{"compound": "cubic FeS2", "system": "Mn_Fe, site fraction 1/8", "method": "RPBE", "remark": "doubtful: it includes the strain energy of another functional's geometry", "ΔE_sub [eV]": 0.1}
{"compound": "ZrPtS4", "space_group": "P3m1", "method": "PBE0", "theoretical largest energy gap near the Fermi level [eV]": 1.729, "theoretical ε(lowest unoccupied) − ε(highest occupied) [eV]": 1.729}
{"compound": "rock-salt GeC", "space_group": "Fm-3m", "system": "N substituting for C, 1 in 16", "method": "LAK", "density of electronic states g(E) within roughly 0.4 eV on either side of the Fermi level [states/eV per atom]": 0.267}
{"compound": "Bi2Se", "space_group": "P-3m1", "system": "(10-10) surface, 3.6 Å film", "method": "PBEsol", "remark": "doubtful", "work function [eV]": 4.3}
{"compound": "2H-WTe2", "system": "atomically thin sheet, layer count 3", "method": "optB88-vdW", "valence band maximum below the vacuum level [eV]": 4.8}
{"compound": "NiPt2Fe", "space_group": "P4/mmm", "method": "PBE", "density of electronic states g(E) within roughly 0.2 eV on either side of the Fermi level [states/eV per atom]": 1.127, "average band velocity magnitude at EF [10⁵ m/s]": 3.357, "spin polarization around the Fermi energy [%]": -45.37, "highest spin moment of any atom [μ_B]": 2.959}
{"compound": "NiAs-type MgTe(10-10) surface", "space_group": "P6_3/mmc", "system": "18.1 Å thin film", "method": "r2SCAN", "average nearest-neighbor distance [Å]": 2.938, "geometric slab thickness excluding atomic radii [Å]": 17.11, "shortest interatomic distance d_min [Å]": 2.891}
{"compound": "ordered PbGe0.5Si2.5", "space_group": "Cmm2", "system": "Al_Pb, x_Al = 25%", "method": "r2SCAN", "density of electronic states g(E) within roughly 0.4 eV on either side of the Fermi level [states/eV per atom]": 0.185}
{"compound": "GaAlB2N4", "space_group": "P3m1", "system": "(11-20) surface, 4.3 Å film", "method": "PBE0@PBE", "electron affinity [eV]": 2.7}
{"compound": "GaTeCl", "space_group": "Pnnm", "method": "LDA", "hole effective mass (harmonic mean over directions) [m0]": 0.353}
{"compound": "Ca4Sb2Se", "space_group": "P-6m2", "method": "PBE", "remark": "doubtful: it includes the strain energy of another functional's geometry", "formation energy per atom [eV per atom]": -1.2}
{"compound": "SnLi2N2(10-11) surface", "space_group": "P-3m1", "system": "10.1 Å thin film", "method": "PET-OMAD-S (machine-learned potential)", "γ_surf [J/m2]": 0.8}
{"compound": "Co2Pd(10-10) surface", "space_group": "P6_3/mmc", "system": "3.6 Å thin film", "method": "PBE", "density of electronic states g(E) within roughly 0.2 eV on either side of the Fermi level [states/eV per atom]": 1.480, "spin polarization around the Fermi energy [%]": -78.46, "highest spin moment of any atom [μ_B]": 2.032}
{"compound": "ferroelectric LiTaO3", "space_group": "R3c", "system": "(11-20) surface, 5.1 Å film", "method": "RPBE", "valence band maximum below the vacuum level [eV]": 6.1}
{"compound": "antifluorite Li2Se", "space_group": "Fm-3m", "system": "(111) surface, 13.7 Å film", "method": "SCAN", "γ_surf [J/m2]": 0.4}
{"compound": "NaSn2", "space_group": "Fmmm", "measured": "NaSn2 (C2/m): formation enthalpy = -62.75 kJ/mol (298 K, acid solution calorimetry)", "method": "PBEsol", "formation energy per atom [eV per atom]": -0.1}
{"compound": "Al2GaIn2As5(11-20) surface", "space_group": "R3m", "system": "8.3 Å thin film", "method": "PBEsol+D3(BJ)", "electron affinity [eV]": 3.9}
{"compound": "ordered MoS0.75Te1.25", "space_group": "Pm", "method": "LDA", "volume [Å3/atom]": 22}
{"compound": "sinoite (Si2N2O)", "measured": "a = 8.872, b = 5.492, c = 4.849 Å (diffraction, on the paper's own axes), density = 2.8 g/cm³ (theoretical (fully dense) density)", "method": "PBE", "a-axis length [Å]": 8.998, "lattice parameter b [Å]": 5.560, "unit-cell parameter c [Å]": 4.909, "volumetric mass density [g/cm3]": 2.709, "average nearest-neighbor distance [Å]": 1.685, "shortest interatomic distance d_min [Å]": 1.649}
{"compound": "Ga2NAs", "space_group": "P3m1", "system": "neutral V_Ga (3-fold site), pure-element reservoirs, 36-atom supercell", "method": "PET-OMat-S (machine-learned potential)", "formation enthalpy [eV]": 1.2}
{"compound": "InGaO3", "space_group": "R-3", "measured": "InGaO3 (β-Ga2O3 type, C2/m): band gap = 3.3 eV (approximate)", "method": "PW91", "theoretical E_gap [eV]": 1.8}
{"compound": "alpha-GaLiO2", "method": "PBEsol", "formation energy per atom [eV per atom]": -2.1}
{"compound": "ScAlSe3", "space_group": "P3m1", "method": "MACE-MPA-0+D3(BJ) (machine-learned potential)", "remark": "without LO-TO splitting", "highest-frequency Γ mode without LO–TO splitting [cm-1]": 438}
{"compound": "GaIn3As2Sb2", "space_group": "Pm", "system": "Sn_Sb (4-fold site), x_Sn = 12.5%", "method": "PBEsol", "density of electronic states g(E) within roughly 0.4 eV on either side of the Fermi level [states/eV per atom]": 0.382}
{"compound": "Al3Rh(11-20) surface", "space_group": "P-6m2", "system": "5.8 Å thin film", "method": "MACE-MPA-0 (machine-learned potential)", "γ_surf [J/m2]": 1.3}
{"compound": "Co4HfZrSi3Ge", "space_group": "Amm2", "method": "PBEsol", "density of electronic states g(E) within roughly 0.4 eV on either side of the Fermi level [states/eV per atom]": 0.595, "ΔE_mix vs. Cmmm Co4HfZrSi4 and Cmmm Co4HfZrGe4 [meV atom⁻¹]": 1.627}
{"compound": "Na3AgLi4Se4", "space_group": "P-43m", "method": "PET-OMat-S (machine-learned potential)", "B0 [GPa]": 32}
{"compound": "Ge5Si9", "space_group": "P1", "system": "neutral Ge vacancy (site 1 of 5), 28-atom cell", "method": "PBE", "average outward movement of the atoms coordinating the defect site [Å]": -0.385, "largest displacement magnitude among host-lattice atoms [Å]": 1.052}
{"compound": "PbFCl-type BaHCl(100) surface", "system": "6.5 Å thin film", "method": "PBE", "remark": "doubtful: it includes the strain energy of another functional's geometry", "γ_surf [J/m2]": 0.4}
{"compound": "bcc Fe(001) surface", "space_group": "Im-3m", "system": "14.2 Å thin film", "method": "PBE", "net magnetic moment μ [Bohr magnetons per atom]": 2.4}
{"compound": "Al2NiPt", "space_group": "P2_1", "method": "MACE-MPA-0 (machine-learned potential)", "volume [Å3/atom]": 14}
{"compound": "RuWO4(100) surface", "space_group": "Cmmm", "system": "10.1 Å thin film", "method": "PBE", "density of electronic states g(E) within roughly 0.2 eV on either side of the Fermi level [states/eV per atom]": 0.608}